When cubic NbC is calculated with r2SCAN+rVV10, the ρ_calc is 7.78 g/cm³, the energy above the lowest-energy combination of other phases is -5 meV per atom, the cohesive energy is 7.91 eV atom⁻¹ and the DOS(EF) is 0.35 per eV per atom. Measurements on NbC (Fm-3m) find a density of 7.6 g/cm³ (given as specific gravity) and a cohesive energy of 8.17 eV per atom (cubic, atomization energy from thermochemical data at 298 K).
When V2O5 (space group C2/m, #12) is calculated with r2SCAN, the theoretical Eg (direct) is 2.15 eV. In the lab, V2O5 (Pmmn) shows a smallest direct gap of 2.3 eV (powder, diffuse reflectance).
When HfZr2C3 (space group P-3m1, #164) is calculated with r2SCAN, the total magnetic moment per atom is 0.00 μ_B/atom.
When Mg5Ti2Nb2C3O6 (space group P-3m1, #164) is calculated with r2SCAN, with faces that a learned potential relaxed and DFT didn't, the energy of formation of a 5 nm nanocrystal based on surface slabs optimised with an ML potential instead of DFT is -2.073 eV atom⁻¹.
We ran r2SCAN on defect chalcopyrite CdAl2Se4 and found that its volume per atom is 26.0 Å3/atom. Experiment gives it a volume of 25.20 Å³/atom (diffraction).
We ran the study of adsorption in BEEF-vdW (on RPBE's structures) on Nb2VTe4 (101) (space group C2/m, #12) (slab: large) and found that its BEEF-vdW error estimate for E_ads(H) is 0.13 eV.
When Ta4IrC3 (space group P63/mmc) is calculated with r2SCAN, the volume per atom is 12.5 Å3/atom.
We ran r2SCAN on BaPdPtIn2 (112) (space group P4/nmm, #129) and found that its WF is 3.40 eV.